Q: What does hybrid DFT (HSE06) give for Pd₃Al₂ (I4/mmm)?
A: The mean atomic volume is 14.3 Å³ per atom.

Q: What does PET-MAD-S 1.6+D3(BJ) (machine-learned potential) give for Cs₂H₂FBr₃ (Fmm2)?
A: The mean atomic volume is 31.2 Å³ per atom.

Q: What does DFT (r2SCAN) give for GaP2 (Pa-3)?
A: The mean atomic volume is 17.9 Å³ per atom.

Task: estimate the DFT (r2SCAN) result for Sc₂AlN₃ (Immm) (pressure: 2.5 GPa).
Answer: mean atomic volume 10.4 Å³ per atom

Q: What does PET-MAD-S 1.6 (machine-learned potential) give for InSnSb2 (Cmmm)?
A: The mean atomic volume is 28.6 Å³ per atom.

Task: estimate the DFT (PBEsol) result for RuAsTe (P21/c).
Answer: mean atomic volume 19.4 Å³ per atom

Q: What does r2SCAN+D3(BJ)-ATM give for 1T-SnSe2 (P-3m1)?
A: The mean atomic volume is 26.5 Å³ per atom.
Measurements on it find a volume of 25.64 Å³/atom (diffraction).

Task: estimate the DFT (PBEsol) result for full-Heusler VRu₂Si (pressure: 2.5 GPa) (remark: not the ground state).
Answer: mean atomic volume 12.5 Å³ per atom